DFT results

| formula | symmetry | system | theory | remark | electron affinity [eV] | experiment |
|---|---|---|---|---|---|---|
| CdZnSe2(11-20) surface | R3m | 6.2 Å film | DFT (PBEsol) | - | 4.01 | - |
| alpha-germanium monosulfide | - | two-dimensional (2D) nanosheet, 2 layers | HSE06@PBE | - | 3.21 | GeS (Pnma): electron affinity 4.11 eV (photoemission ionisation energy minus band gap) |
| alpha-lithium aluminum oxide(11-20) surface | R-3m | 5.6 Å film | r2SCAN+D4 | - | 2.06 | - |
| niobium(V) oxide (Nb2O5) | Pmmn | (010) slab, 12.9 Å film | DFT (PBEsol) | - | 4.63 | Nb2O5 (phase not stated): electron affinity 4.25 eV |
| InAl2N3 | - | film, in (11-20) orientation,, about 10 Å thick (on the ordered crystal's own axes) | DFT (PBE) | - | 4.08 | - |
| ScAlGaN3 | C2/c | (010) surface, 9.3 Å film | r2SCAN meta-GGA | - | 2.57 | - |
| SnPtSeS3 | - | two-dimensional (2D) nanosheet | DFT (PBEsol) | - | 4.83 | - |
| In3Al2P4As(11-20) surface | R3m | 6.1 Å film | DFT-LDA | - | 5.03 | - |
| B-tantala(001) surface | - | 8.0 Å film | DFT-LDA | - | 5.73 | Ta2O5 (phase not stated): electron affinity 3.3 eV |
| SrTe | - | (001) film, about 13 Å thick, with Ca for the outermost Sr | LAK | - | 2.78 | - |
| InGaS2 | - | two-dimensional (2D) nanosheet | PBE+D3 | doubtful | 4.42 | - |
| GeSc2SeTe3(010) surface | Imm2 | 14.5 Å film | r2SCAN+rVV10 | - | 4.19 | - |
| δ-gallium selenide | - | two-dimensional (2D) nanosheet, 4 layers | SCAN | doubtful | 3.99 | GaSe (phase not stated): electron affinity 3.35 eV |
| BiIn2SbTe6 | - | sheet | revTPSS | doubtful | 5.15 | - |
| Sr2HfZrO6 | I4/m | (100) surface, 5.7 Å film | optB88-vdW | - | 1.30 | - |
| Hf2TiS6 | C2/m | sheet, 1 layer | r2SCAN meta-GGA | - | 5.62 | - |
| Tl5InI6 | - | sheet | DFT (PBEsol) | doubtful | 2.70 | - |
| aluminum tantalate (AlTaO4) | C2/m | (100) slab, 17.4 Å film | DFT (PBEsol) | - | 3.92 | - |
| InAl2As3 | I-4m2 | (100) surface, 4.1 Å film | DFT-LDA | - | 3.96 | - |
| AlGa3N4(010) surface | Cm | 8.0 Å film | DFT (PBE) | - | 3.92 | - |
| Sc4InN5(110) surface | I4/mmm | 6.8 Å film | DFT (PBEsol) | - | 2.93 | - |
| Cs2SnBrCl5(100) surface | I4mm | 7.4 Å film | r2SCAN meta-GGA | - | 4.27 | - |
| HfSSe | P3m1 | two-dimensional (2D) nanosheet, 1 layer | HSE06@PBE | - | 4.64 | - |
| rock-salt magnesium oxide(110) surface | - | 13.4 Å film | PBE0@PBE | - | 1.92 | MgO (Fm-3m): electron affinity 1 eV |
| orthorhombic MgSiN2 | Pna21 | (100) surface, 5.3 Å film | HSE06@PBE | - | 2.22 | - |
| boron phosphide (BP) | P6_3/mmc | two-dimensional (2D) nanosheet, 2 layers | DFT-LDA | - | 5.08 | - |
| zinc-blende indium antimonide(110) surface | - | 11.5 Å film | DFT (PBEsol) | - | 3.98 | electron affinity 4.59 eV (single crystal, (110) face, photoelectric threshold minus gap) |
| 3R-molybdenum disulphide | R3m | two-dimensional (2D) nanosheet, 2 layers | DFT-LDA | doubtful | 4.42 | MoS2 (P63/mmc): electron affinity 4 eV |
| BC8 silicon(110) surface | - | 7.1 Å film, hydrogen-capped | r2SCAN meta-GGA | - | 3.51 | - |
| CdBeSeTe(11-20) surface | P3m1 | 8.3 Å film | DFT (PBE) | - | 3.80 | - |
| chalcopyrite zinc germanium phosphide(110) surface | I-42d | 9.7 Å film | DFT-LDA | - | 4.77 | ZnGeP2 (I-42d): electron affinity 3.58 eV |
| monoclinic hafnia(001) surface | - | 7.9 Å film | DFT (PBEsol) | doubtful: a label or description may not fit the structure that was computed | 2.95 | HfO2 (phase not stated): electron affinity 2.7 eV |